## Mo3ReS8 (space group P-6m2, no. 187)
DFT-LDA results
magnetization M: 0.00 μB/atom

## Cs2N2TeZn3 (space group P6/mmm, no. 191)
GGA-PBE results
formation energy: -0.17 eV/atom

## AlAsGa2P4 (space group P-4m2, no. 115)
GGA-PBEsol results
atomic volume: 21.3 Å^3/atom

## alpha-quartz SiO2 (space group P3221), +2% biaxial strain in the (0001) plane
GGA-PBE results
remark: without LO-TO splitting
maximum zone-center phonon frequency (no LO-TO splitting): 1142 1/cm
lab value: unstrained SiO2 (P3221): highest zone-centre phonon = 1157 cm⁻¹ (1.5 K, infrared reflectivity fit)